DFT results

HfS2 [Fd-3m] / WC / computed width of the largest electronic gap close to EF 0.547 eV / computed gap between the highest occupied and lowest unoccupied levels 0.547 eV; vs experiment: HfS2 (hexagonal): band gap 2.0 eV (indirect)
CdZrF6 [Fm-3m] / GAM / computed bandgap 6.29 eV
SrLaF5 [P4/mmm] / HSE06 / computed bandgap 7.62 eV
BaAgZn2 [R3m] / r2SCAN / electronic DOS in a window of about ±0.2 eV centered on the Fermi energy 0.546 states/eV per atom / mean Fermi speed 5.792 10⁵ m/s
Pt3NiCo4W4Ti4 [Immm] / MACE-MPA-0 (machine-learned potential) / transverse wave speed cT in a polycrystalline solid 2.583 km s⁻¹ / Debye temperature from elastic constants 357.0 K
4H-tin(IV) sulfide [P6_3mc], B replacing Sn, 1 of 8 replaced / r2SCAN / computed width of the largest electronic gap close to EF 0.507 eV / computed gap between the highest occupied and lowest unoccupied levels 0.000 eV; vs experiment: undoped SnS2 (4-layer polytype, P63mc): band gap 2.22 eV (optical absorption)
Zr3CoNi2Al3 [P-62m], (10-10) surface, 17.6 Å film / PET-OMat-S (machine-learned potential) / surface energy 1.90 J/m²
Ti6Si2C [P-62m] / MACE-MPA-0 (machine-learned potential) / volume per atom 14.1 Å³ per atom
(010)-oriented Ni3Pt2Co surface [Cm], film 6.6 angstroms in thickness / r2SCAN / average nearest-neighbour interatomic distance 2.461 angstrom / z_max − z_min of the slab's atomic positions 5.244 angstrom / minimum interatomic distance 2.393 angstrom
Hf4Zr4Ir4Co3Ni [P-43m] / r2SCAN+rVV10 (remark: not the ground state) / electronic DOS in a window of about ±0.4 eV centered on the Fermi energy 0.603 states/eV per atom / spin polarization near EF 17.58 % / maximum site-projected spin moment 1.718 μ_B
MoCaSiO5 [C2/c] / PBEsol (remark: doubtful: the moment doesn't fit the electron count, so bands are partly filled on this k-mesh) / computed width of the largest electronic gap close to EF 2.222 eV / computed gap between the highest occupied and lowest unoccupied levels 0.000 eV
(110)-oriented SnWS3Se surface [Imm2], film 15.3 angstroms in thickness / rev-vdW-DF2 / electron work function 5.61 eV
CoCl3 [C2/m] / GLLB-SC / me* 2.02 m_e
yttrium disulfide (YS2) [C2/m] / HSE06 / formation energy from the elements -1.97 eV atom⁻¹
BiPt6Mg [P4/mmm] / r2SCAN+rVV10 / electronic DOS in a window of about ±0.4 eV centered on the Fermi energy 0.495 states/eV per atom
Pb6STe5 [P-1], neutral Pb vacancy defect (next to 2 S and 4 Te), relative to the pure elements, supercell of 24 atoms / AM05 (remark: doubtful: it includes the strain energy of another functional's geometry) / E_form 1.90 eV
MoMnNi14 [P4/mmm], Cu substituting for Ni (site 1 of 5), 1 in 28 / MACE-MPA-0 (machine-learned potential) / substitution energy -0.05 eV
Pb8Se3S5 [P2/m] / r2SCAN / mass density 7.690 g/cc / average nearest-neighbour interatomic distance 2.995 angstrom / a 8.552 angstrom / cell length b 6.073 angstrom / c 9.551 angstrom / lattice parameter β (conventional cell) 116.6 deg
La2Pd3CuAl4 [P-4m2], Ni substituting for Cu, 1 in 4 / PBEsol / electronic DOS in a window of about ±0.4 eV centered on the Fermi energy 0.722 states/eV per atom
Pd7SnGe2 [I4/mmm] / PBEsol / minimum optical phonon frequency ω_min at the Γ point (imaginary modes negative) 73.63 1/cm
NbCo5 [F-43m] / PBEsol / a 6.511 angstrom
NbNi4 [Imma], (100) surface, 7.6 Å film / r2SCAN+rVV10 / electronic DOS in a window of about ±0.2 eV centered on the Fermi energy 0.952 states/eV per atom
Ga3B15P16O2 [Cm], close pair / PBEsol / electronic DOS in a window of about ±0.4 eV centered on the Fermi energy 0.058 states/eV per atom
Nb5Ta2HfN8 [P1], neutral Nb-on-Ta antisite defect (site 1 of 2), relative to the pure elements, supercell of 32 atoms / r2SCAN / E_form -0.22 eV